1. CuPd2Zn (Fm-3m), -1.6% biaxial strain in the (110) plane: DFT-PBEsol volume 13 Å³ per atom
2. Nb3WO8 (Pm-3m), +0.8% uniaxial strain along [111]: r2SCAN+SOC volume 10 Å³ per atom
3. Nb2Pt (I4/mcm): DFT-r2SCAN volume 18 Å³ per atom
4. Al4As2NP (P-42m), -1% biaxial strain in the (001) plane: DFT-PBEsol volume 18 Å³ per atom
5. Ge2SiSn2 (Cm): DFT-r2SCAN volume 27 Å³ per atom
6. Br6Pb2Sn (R-3m), at 1 GPa: r2SCAN+rVV10 volume 33 Å³ per atom
7. AsIn6P4Sb (Cm), +1.5% biaxial strain in the (010) plane: DFT-PBEsol volume 28 Å³ per atom
8. CuGe2RuSr (I-4m2): r2SCAN+rVV10 volume 19 Å³ per atom
9. AlHf2Zr (P4/mmm): SCAN+rVV10 volume 20 Å³ per atom
10. InO12Sc6Y (R-3): DFT-r2SCAN volume 12 Å³ per atom
11. Pb5SeTe4 (C2/m), +2% biaxial strain in the (010) plane: DFT-PBEsol volume 33 Å³ per atom
12. AlCr2GaS6 (Cm): optPBE-vdW volume 20 Å³ per atom
13. L21 InPt2Sc: mBEEF volume 17 Å³ per atom
14. Te3SeO8 (C2), at 4 GPa: r2SCAN+D3(BJ)-ATM volume 13 Å³ per atom; vs expt.: Te3SeO8 (P-1) at ambient pressure: volume 14.64 Å³/atom (diffraction)
15. Cs3O4V (Imm2): DFT (LDA) volume 22 Å³ per atom
16. B4Ca2NOZn4 (Cmmm): PET-OMat-S (machine-learned potential) volume 12 Å³ per atom
17. Ba2LaNbO6 (I4/m), +0.8% uniaxial strain along [100]: PET-OMAD-S (machine-learned potential) volume 16 Å³ per atom; vs expt.: unstrained Ba2LaNbO6 (C2/m): volume 15.61 Å³/atom (300 K, diffraction)
18. Zr2PtS6 (P-3m1), +2% uniaxial strain along [1-100]: HSE06+D3 volume 22 Å³ per atom
19. B6NbZr2 (P6/mmm): MS1 volume 10 Å³ per atom
20. BaCaO6RaW (F-43m): PBEsol+D3(BJ) volume 14 Å³ per atom
21. KMgBiBr6 (P312): DFT (LDA) volume 32 Å³ per atom
22. hexagonal CdTe, -0.5% uniaxial strain along [0001]: sX-LDA volume 34 Å³ per atom; vs expt.: unstrained CdTe (F-43m): volume 34.01 Å³/atom (diffraction)
23. Mo: revTPSS volume 16 Å³ per atom; vs expt.: volume 15.58 Å³/atom (diffraction)
24. KSe8 (I4/mmm): DFT-PBEsol volume 33 Å³ per atom